Formula	Symmetry	Case	Functional	Remark	Result	observed
Al1 Bi2 O6 Sc1	R3	-	DFT-PBE	-	volume 16.4 Å³ per atom	-
GeSb2SeTe3	R3m	-	DFT-PBEsol	doubtful	density of states within about 0.2 eV of the Fermi level 0.258 states/eV per atom	-
Cd3 Hg1 S2 Se2	P3m1	-	Stillinger-Weber (force field)	-	lowest optical phonon at the zone centre (negative if imaginary) 46.40 cm⁻¹	-
S1 Se1 Zr1	-	two-dimensional structure	DFT-PBEsol	-	mean electron effective mass 0.93 electron masses	-
stannite Cu2MnSnSe4	I-42m	-	DFT-PBEsol	-	net magnetic moment 0.60 μB per atom	-
InAl3P2As2	Pm	+2.4% biaxial strain in the (001) plane	MS2	-	mean electron effective mass 0.35 electron masses	-
B4 Mn1	Immm	spin-paired calculation	DFT (r2SCAN)	-	volume 7.3 Å³ per atom	B4 Mn1 (C2/m): volume = 7.33 Å³/atom (diffraction)
rock-salt SrTe	-	-	WC	-	hole mass (harmonic mean over directions) 0.330 m_e	-